DFT results

rhombohedral AgPtMg6 (R-3m, #166) | r²SCAN | incompressibility: 66 GPa
NaBNH5 (Pbca) | r²SCAN+rVV10 | incompressibility: 16 GPa
sylvanite AuAgTe4 | r²SCAN+rVV10 | incompressibility: 36 GPa; vs observed: bulk modulus = 41.1 GPa (low-pressure monoclinic P2/c, single crystal, 300 K, high-pressure XRD)
orthorhombic Ga2InPt (Cmcm, #63) | r²SCAN | incompressibility: 110 GPa